At the r²SCAN+rVV10 level, a neutral Te vacancy in Tm2InTe [Cmcm] (remark: 4f moments left out) shows a change in total supercell magnetisation on introducing a vacancy of 0.00 μB.
According to HSE06, of the electrons alone, at long wavelengths, the magnesium hafnium zirconium oxide Mg2HfZrO6 [R3] has a birefringence Δn of 0.130 and an optical index n of 1.897.
According to r²SCAN, potassium auride [P213] has a volume per atom of 32 Å3/atom.
At the r²SCAN level, the (110) surface of YGa8Al7As16 [I-42m] shows a surface energy of 0.7 J m⁻².
At the HSE06 level, hafnium oxide [Pbca] shows a calculated E_g^dir of 6.04 eV. When HfO2 (monoclinic, P21/c) is measured, the smallest direct gap is 5.61 eV (powder, 300 K, diffuse reflectance).
At the r²SCAN level, a (121)-oriented surface of intermetallic Ti4AgGa7Al4 [Immm] shows a surface energy of 1.3 J m⁻².
According to PBEsol, Zr3As2N2 [P-3m1] has a ρ_calc of 7.03 g/cc, a ΔE vs. competing phases of 280 meV atom⁻¹ and a N(E_F) of 0.41 per eV per atom.
According to r²SCAN, Fe4NiSb4 [I4/m] has an E_f of 0.1 eV per atom.